Computed values

Task: estimate the EAM (force field) result for the Fe2CoCu (110) surface in #47 (8.0-Å-thick slab).
Answer: γ_surf 1.50 J m⁻²

Task: estimate the DFT-PBE result for Se_Cl in cubic antiperovskite Na3OCl (1/8 substitution).
Answer: net μ_spin per cell 1 μB and highest spin magnetic moment among all atomic sites 0.275 μB

Q: What does DFT-PBEsol give for the (100) surface of TaMoGe2Si2 in C2/m (12.2 Å film)?
A: The γ_surf is 1.95 J m⁻².

Task: estimate the DFT-PBE result for the NaCrSe2 (11-20) surface in #166 (3.8-Å-thick slab).
Answer: work function φ 4.07 eV

Q: What does WC give for the NbVN2 (11-20) surface in #156 (9.3-Å-thick slab) (remark: doubtful: it includes the strain energy of another functional's geometry)?
A: The γ_surf is 1.75 J m⁻².

Q: What does r²SCANh give for Ge substituting for N (site 1 of 2) in beta-Sn3N4 in P63/m (1 in 16) (remark: doubtful)?
A: The net μ_spin per cell is 0.250 μB and the highest spin magnetic moment among all atomic sites is 0.020 μB.

Q: What does revPBE give for Ni6InSnBiSb in #25?
A: The density of electronic states g(E) within roughly 0.4 eV on either side of the Fermi level is 0.533 states/eV per atom.

In experiments on bulk MoO3 (orthorhombic alpha-MoO3, Pnma), the band gap is 3.2 eV.
Task: estimate the DFT (LDA) result for a 2D sheet of orthorhombic MoO3 (1 ML).
Answer: calculated E_gap 1.21 eV